| Crystal | Symmetry | System | Theory | Remark | Result | measured |
|---|---|---|---|---|---|---|
| orthorhombic HfNAt | Pmmn | sheet, N = 2 layers | r2SCAN+D3(BJ) | - | conduction-band effective mass 0.27 m_0 | - |
| tetragonal beryllium tin antimonide BeSnSb2 | I-42d | - | DFT-r2SCAN | - | formation energy -0.03 eV/atom | - |
| TiVAl2 | P4/mmm | - | DFT-HSE06 | - | DOS near EF (about ±0.4 eV) 0.453 states/eV per atom | - |
| FeSi2 | Cmce | Rh substituting for Fe (site 2 of 2), 1 in 8 | PBEsol+SOC | - | total magnetization of the cell 0.936 Bohr magnetons; maximum site-projected spin moment 0.281 Bohr magnetons; maximum magnitude of the site-projected orbital moment 0.002 Bohr magnetons | - |
| monoclinic Pb7S4Se3 | Cm | Sb substitutional on Pb (site 7 of 7), 1/21 substitution | DFT-r2SCAN | - | substitutional energy 1.73 eV | - |
| monoclinic Hg7Se3Te4 | Cm | neutral Se-site vacancy (site 1 of 3), 42-atom simulation cell, with respect to the elemental phases | PET-OMat-S (machine-learned potential) | - | formation enthalpy 0.97 eV | - |
| hexagonal Mo3Ti3Ge2Si (10-10) surface | P-62m | film 18.1 angstroms in thickness | DFT-PBEsol | - | DOS near EF (about ±0.2 eV) 0.803 states/eV per atom | - |
| orthorhombic intermetallic CaPdIn4 | Cmcm | - | DFT-HSE06 | - | calculated VBM–CBM gap 0.00 eV | - |
| CdV2O6 | Amm2 | - | SG4 | - | volume per atom 17.3 Å³ per atom | CdV2O6 (C2/m): volume 12.01 Å³/atom (diffraction) |
| monoclinic intermetallic Pt2NiCu3 (110) surface | C2/m | film 10.1 angstroms in thickness | DFT-r2SCAN | - | surface energy γ 2.24 J m-2 | - |
| tetragonal magnesium zinc selenide MgZn2Se3 (100) surface | I-4m2 | film 8.1 angstroms in thickness | HSE03 | - | EA 3.49 eV | - |
| monoclinic Ni3GeSi2 (100) surface | P2_1/m | film 11.4 angstroms in thickness | DFT-r2SCAN | - | average nearest-neighbor distance 2.331 Å; slab thickness between the outermost nuclei 10.17 Å; smallest interatomic separation 2.250 Å | - |
| rock-salt InSe (001) surface | - | film 14.5 angstroms in thickness | PET-OMat-S (machine-learned potential) | - | surface energy γ 0.16 J m-2 | - |
| thortveitite-type Sc2Ge2O7 | - | Ga substitutional on Ge, 1/6 substitution | DFT-HSE06 | doubtful: it includes the strain energy of another functional's geometry | substitutional energy 2.87 eV | - |
| monoclinic indium aluminum antimonide InAl2Sb3 | Pm | neutral antisite In on the Sb sublattice (site 3 of 6), 48-atom simulation cell, with respect to the elemental phases | r2SCAN+D3(BJ)-ATM | doubtful: it includes the strain energy of another functional's geometry | formation enthalpy 2.33 eV | - |
| triclinic intermetallic FePdPt3 | P-1 | - | DFT-r2SCAN | - | net spin moment 0.95 μ_B/atom | - |
| Ti4NiGaN2 | P-6m2 | (11-20) surface, 4.4 Å film | DFT-PBEsol | - | surface energy γ 2.33 J m-2 | - |
| monoclinic Li3PTe2Se2 | Pc | - | SOGGA | - | volume per atom 25.1 Å³ per atom | - |
| tetragonal strontium palladium arsenide SrPd2As4 | I4/mmm | - | DFT-PBEsol | - | calculated VBM–CBM gap 0.00 eV | - |
| HfCoSi3 | Cmmm | (010) surface, 10.2 Å film | BEEF-vdW | - | workfunction 5.30 eV | - |
| orthorhombic intermetallic Nb2WMo3 | Cmmm | - | DFT-HSE06 | - | DOS near EF (about ±0.4 eV) 0.450 states/eV per atom | - |
| rhombohedral rubidium ruthenium fluoride RbRuF6 | R-3m | - | DFT-r2SCAN | - | volume per atom 16.2 Å³ per atom | - |
| monoclinic GaIn3Se2S2 | Cm | neutral In-site vacancy (next to 1 Ga, 1 S and 2 Se), 24-atom simulation cell, with respect to the elemental phases | rVV10 | - | formation enthalpy 2.72 eV | - |
| hexagonal lutetium platinum phosphide LuPtP (11-20) surface | P-6m2 | film 6.1 angstroms in thickness | DFT-HSE06 | doubtful: it includes the strain energy of another functional's geometry | surface energy γ 1.51 J m-2 | - |
| monoclinic GeSi2 | P2_1/m | - | SevenNet-0 (machine-learned potential) | - | volume per atom 21.4 Å³ per atom | - |
| monoclinic tungsten tantalum arsenide WTaAs3 (100) surface | C2/m | film 11.0 angstroms in thickness | DFT-r2SCAN | - | surface energy γ 0.67 J m-2 | - |
| Ga3Al5N4P4 | Pm | neutral P vacancy (site 1 of 4), 32-atom cell | r2SCAN+D3(BJ) | - | total magnetization of the cell 0.955 Bohr magnetons; maximum site-projected spin moment 0.122 Bohr magnetons | - |
| rhombohedral scandium sulfide Sc4S | R-3m | - | PET-MAD-S 1.6 (machine-learned potential) | - | volume per atom 22.8 Å³ per atom | - |
| triclinic GaFrSSe | P-1 | - | DFT-HSE06 | - | formation energy -1.11 eV/atom | - |
| triclinic Sn2W4TeS7Se4 | P1 | intermediate pair configuration | DFT-HSE06 | doubtful: the cells may differ in a second way, such as a distortion that only some of them made, so their differences needn't come from the stated change | calculated max. energy gap near EF 0.725 eV; calculated energy gap between occupied and unoccupied states 0.725 eV | - |
| trigonal tantalum niobium vanadium nitride Ta3Nb2V2N7 | P3m1 | Bi substitutional on Ta (site 3 of 3), 16.7% Bi substitution | DFT-PBEsol | doubtful | total magnetization of the cell 0.162 Bohr magnetons; maximum site-projected spin moment 0.026 Bohr magnetons | - |
| triclinic BiY6As2S3 | P-1 | neutral S-site vacancy (site 2 of 2), periodic cell with 36 atoms | HISS | - | DOS near EF (about ±0.4 eV) 0.296 states/eV per atom | - |